TaFe (Pm-3m) was studied in DFT-LDA, where its DOS within ~0.4 eV of E<sub>F</sub> equals 0.901 states/eV per atom, its spin polarization near the Fermi level equals 46.11 %, its modulus of rigidity (Hill average) equals 70.33 GPa, its aggregate Young's modulus Y (VRH) equals 193.9 GPa, its largest local magnetic moment (spin contribution) equals 0.931 μ_B and its mixing enthalpy (reference states: Ta and Fe, both in space group Im-3m) equals -211.4 meV atom⁻¹. In experiments on Ta0.5Fe0.5 (alloy, R-3m), the Young's modulus is 271 GPa (nanoindentation).

B31 manganese monophosphide was studied in GGA-PBE, where its DOS within ~0.2 eV of E<sub>F</sub> equals 0.518 states/eV per atom, its spin polarization near the Fermi level equals -49.48 % and its largest local magnetic moment (spin contribution) equals 1.473 μ_B. As measured, it has an ordered moment of 1.29 μB (for Mn).

ordered Hf<sub>0.5</sub>Zr<sub>0.5</sub>O<sub>2</sub> (Pmmn) was studied in SevenNet-0 (machine-learned potential), where its heat of formation equals -3.43 eV atom⁻¹.

BaSrAl<sub>4</sub>Ga<sub>4</sub> (C2/m) was studied in PBE+D3(BJ), where its DOS within ~0.4 eV of E<sub>F</sub> equals 0.313 states/eV per atom.

Within r2SCAN meta-GGA, the (010) surface of BaSnS2 (P21/c) (12.0 Å film) is found to have an E<sub>vac</sub> − E<sub>VBM</sub> of 3.84 eV.

Within PBE+D3, substitutional S on the Se site in CdHg<sub>2</sub>SeTe<sub>2</sub> (P3m1) (1 in every 4 substituted) (remark: doubtful: it includes the strain energy of another functional's geometry) is found to have a substitution energy of -0.05 eV.

Within PBE+D3(BJ), a (111)-oriented surface of cuprite-type argentous oxide (8.2 Å slab) is found to have an E<sub>vac</sub> − E<sub>VBM</sub> of 5.10 eV.

The (010) surface of PdNiSi2 (Pmn21) (5.4 Å film) was studied in r2SCAN meta-GGA, where its DOS within ~0.2 eV of E<sub>F</sub> equals 0.644 states/eV per atom.

A sheet of monoclinic InSe (C2/m) (4 layers) was studied in PBE+D3(BJ), where its calculated smallest valence-to-conduction band gap at the same k-point equals 1.305 eV. As measured, bulk InSe (hexagonal layered) has a smallest direct gap of 1.4 eV.

Within r2SCAN+rVV10, HfTiSe<sub>2</sub>Te<sub>2</sub> (P3m1) (remark: doubtful) is found to have a DOS within ~0.4 eV of E<sub>F</sub> of 0.241 states/eV per atom.

Within GGA-PBEsol, a (0001)-oriented surface of akimotoite (magnesium metasilicate) (9.1 Å slab) is found to have an E<sub>vac</sub> − E<sub>VBM</sub> of 5.20 eV.

Within PBE+D3(BJ), substitutional I on the Te site (next to 3 Ga) in InGaSeTe (P3m1) (1 in every 8 substituted) (remark: doubtful) is found to have a net spin magnetization integrated over the cell of 0.102 μ_B and a largest local magnetic moment (spin contribution) of 0.008 μ_B.

6H-ZnS (P63mc) was studied in GGA-PBE, where its calculated VBM–CBM gap equals 2.04 eV. Experimentally, it has a band gap of 3.84 eV (6H).

Within PET-OMAD-S+D3(BJ) (machine-learned potential), the (11-20) surface of GaAl2P3 (P3m1) (5.8 Å film) is found to have a surface energy per unit area of 1.30 J/m².

The (001) surface of θ-Al2O3 (C2/m) (22.0 Å film) was studied in DFT-LDA, where its E<sub>vac</sub> − E<sub>VBM</sub> equals 6.87 eV.

Within SevenNet-0 (machine-learned potential), Ba<sub>2</sub>WTeO<sub>8</sub> (I-4) is found to have a volume of 17.7 Å3/atom.

Within HSE06@PBE, Pb substituting for Ge in a sheet of GeSe (1 in 16) (remark: doubtful) is found to have an E<sub>vac</sub> − E<sub>VBM</sub> of 4.34 eV.

Within GGA-PBEsol, substitutional Sn on the Ga site in ordered Al<sub>0.75</sub>Ga<sub>0.25</sub>N (Pm-3m) (1 in every 4 substituted) (remark: doubtful) is found to have a net spin magnetization integrated over the cell of 0.337 μ_B and a largest local magnetic moment (spin contribution) of 0.081 μ_B.

A (10-10)-oriented surface of Cu<sub>2</sub>GaAlO<sub>4</sub> (P-3m1) (12.6 Å slab) was studied in r2SCAN meta-GGA, where its calculated smallest valence-to-conduction band gap at the same k-point equals 1.732 eV.

Within GGA-PBE, a (11-20)-oriented surface of CdZnSSe (P3m1) (4.1 Å slab) is found to have a surface energy per unit area of 0.17 J/m².

P substituting for O (site 2 of 4) in CdZn2O3 (R3) (1 in 12) was studied in r2SCAN meta-GGA, where its net spin magnetization integrated over the cell equals 1 μ_B and its largest local magnetic moment (spin contribution) equals 0.270 μ_B.

The (10-10) surface of delta-Ni2Al3 (P-3m1) (10.5 Å film) was studied in DFT-LDA, where its DOS within ~0.2 eV of E<sub>F</sub> equals 0.431 states/eV per atom.

ordered Zn<sub>0.75</sub>Cd<sub>0.25</sub>Te (P-43m) was studied in GGA-PBEsol, where its ω<sub>max</sub>(Γ) of the simulation cell equals 179.1 1/cm and its energy relative to the composition-weighted average of ZnTe and CdTe in their R3m forms equals 9.813 meV atom⁻¹.

Within GGA-PBEsol, neutral antisite Sn on the Ge sublattice (site 3 of 5) in Sn<sub>4</sub>Ge<sub>5</sub>Si<sub>5</sub> (P1) (28-site supercell, all Δμ = 0 relative to the elemental phases) is found to have a formation enthalpy of 0.08 eV.

A (001)-oriented surface of rutile molybdenum(IV) oxide (5.4 Å slab) was studied in revPBE (remark: doubtful: it includes the strain energy of another functional's geometry), where its surface energy per unit area equals 0.93 J/m².

Within GGA-PBEsol, substitutional Cd on the Pb site in cubic antiperovskite Ca<sub>3</sub>PbO (1 in every 8 substituted) (remark: doubtful) is found to have a substitution energy of 1.43 eV.

A sheet of 3R-WS2 (R3m) (2 layers) was studied in r2SCAN+D3(BJ), where its cleaving energy equals 0.48 J/m².

Within GGA-PBEsol, a (11-20)-oriented surface of delafossite PtCoO<sub>2</sub> (5.6 Å slab) is found to have a work function φ of 4.92 eV.

Within GGA-PBE, a neutral vacant La site in LaAuGe (P6<sub>3</sub>mc) (24-site supercell, all Δμ = 0 relative to the elemental phases) is found to have a formation enthalpy of 4.03 eV.

A (110)-oriented surface of VFe (Pm-3m) (10.2 Å slab) was studied in GGA-PBE (remark: doubtful), where its DOS within ~0.2 eV of E<sub>F</sub> equals 1.140 states/eV per atom, its spin polarization near the Fermi level equals 25.83 % and its largest local magnetic moment (spin contribution) equals 1.147 μ_B.

A (101)-oriented surface of KFe<sub>2</sub>As<sub>2</sub> (I4/mmm) (3.6 Å slab) was studied in PET-OMat-S (machine-learned potential), where its surface energy per unit area equals 0.78 J/m².

A neutral vacant Pd site in PdAu (R-3m) (supercell of 32 atoms, under palladium-rich conditions) was studied in GGA-PBE (remark: doubtful: it includes the strain energy of another functional's geometry), where its formation enthalpy equals 1.10 eV.